MnNi7 (space group Fm-3m) by vdW-DF-cx+SOC => net magnetization 0.97 μ_B/atom
Ti2CuPdAl2 (space group C2/m), constrained to the Zr2CuPdAl2 lattice by DFT-r2SCAN => net magnetization 0.49 μ_B/atom
PtCoNi2Si2 (space group P4mm), constrained to the PtPdNi2Si2 lattice by MVS => net magnetization 0.13 μ_B/atom
L10 NiFe, under +1.2% shear between [001] and [100] by r2SCAN+SOC => net magnetization 1.77 μ_B/atom [measured: unstrained Fe0.5Ni0.5 (alloy, Fm-3m): saturation moment per atom = 1.69 μB (experimental value quoted from Swartzendruber et al.)]
Co6ZnGaPb4 (space group P6/mmm) by DFT-HSE06 (remark: doubtful: the cell isn't fully relaxed) => net magnetization 0.89 μ_B/atom
Hf2ZrVN4 (space group Pmmm) by DFT-HSE06 => net magnetization 0.26 μ_B/atom
NiCo5 (space group P2/m), constrained to the NiCu5 lattice by DFT-HSE06 => net magnetization 1.83 μ_B/atom
Fe2Co (space group Fd-3m), on the lattice of Fe2Pd by DFT-r2SCAN => net magnetization 2.45 μ_B/atom
Cu3Au-type Mn3Ge by LAK => net magnetization 2.94 μ_B/atom [measured: Mn3Ge (D0_22, I4/mmm): saturation moment per atom = 0.23 μB (298 K, composition Mn3.4Ge)]
BaLaCoO4 (space group I4mm) by DFT-HSE06 (remark: doubtful: it relaxed to a cell whose proportions differ from the given one's by over 8%) => net magnetization 0.29 μ_B/atom
Heusler HfCo2Sn (space group Fm-3m) by DFT-PBEsol => net magnetization 0.49 μ_B/atom [measured: saturation moment per atom = 0.3875 μB]
Mn2FeZn (space group P4/mmm) by DFT (LDA) => net magnetization 1.44 μ_B/atom
AgMnO2 (space group C2/m), (100) in-plane biaxial strain of +2% by HISS (remark: not the ground state) => net magnetization 1.00 μ_B/atom
CaRuNiO6 (space group P312), constrained to the BaRuNiO6 lattice by DFT-PBEsol => net magnetization 0.22 μ_B/atom
Co4Rh (space group I4/m) by PBEsol+SOC => net magnetization 1.53 μ_B/atom
NiRhF6 (space group R-3), -1.2% biaxial strain in the (0001) plane by DFT-HSE06 => net magnetization 0.38 μ_B/atom
Cr2MoFe6Si3 (space group Immm) by DFT-r2SCAN => net magnetization 0.50 μ_B/atom
Hf2TaVS4Se4 (space group C2/m) by rMGGAC => net magnetization 0.17 μ_B/atom
Rb2MnI5Br (space group I4mm) by DFT-HSE06 => net magnetization 0.33 μ_B/atom
GdSiO (space group C2/m), uniaxial strain ε = -2% along [11-20] by r2SCANh => net magnetization 0.00 μ_B/atom
Ni6Au3Zn2Cu (space group C2/m) by LDA+SOC => net magnetization 0.11 μ_B/atom
Mo3S4Se2 (space group P3m1), constrained to the Zr3S4Se2 lattice by MS-PBEl => net magnetization 0.67 μ_B/atom
MnRuPtAl (space group F-43m) by DFT-PBEsol => net magnetization 1.00 μ_B/atom
cubic BaFeO3 (space group Pm-3m), at 3 GPa by rSCAN => net magnetization 0.80 μ_B/atom [measured: BaFeO3 (cubic perovskite, Pm-3m) at ambient pressure: saturation moment per atom = 0.7 μB (powder, in a saturating field, magnetisation)]
Cu2CoSiSe4 (space group I-42m) by DFT-HSE06 => net magnetization 0.00 μ_B/atom
Ca5VO6 (space group C2/m), +2% uniaxial strain along [010] by r2SCANh (remark: not the ground state) => net magnetization 0.25 μ_B/atom
Ba3Ti2S6 (space group I4/mmm), (001) in-plane biaxial strain of +0.5% by rev-vdW-DF2 => net magnetization 0.04 μ_B/atom
CaCuF6 (space group R-3) by DFT-HSE06 => net magnetization 0.12 μ_B/atom
L12 Co3Pt by DFT-r2SCAN => net magnetization 1.60 μ_B/atom
Mg2Mn2SeTe3 (space group P-4m2), constrained to the Mg2Zn2SeTe3 lattice by DFT (LDA) => net magnetization 1.25 μ_B/atom
TiAg2 (space group Cmcm) by DFT-HSE06 (remark: not the ground state) => net magnetization 0.26 μ_B/atom
bismuth ferrite (BiFeO3) (space group Pm) by BLYP (remark: not the ground state) => net magnetization 0.96 μ_B/atom [measured: BiFeO3 (perovskite): saturation moment per atom = 0.01 μB (in a saturating field, 5 K, weak ferromagnetism of canted antiferromagnet, epitaxial film, SQUID magnetometry)]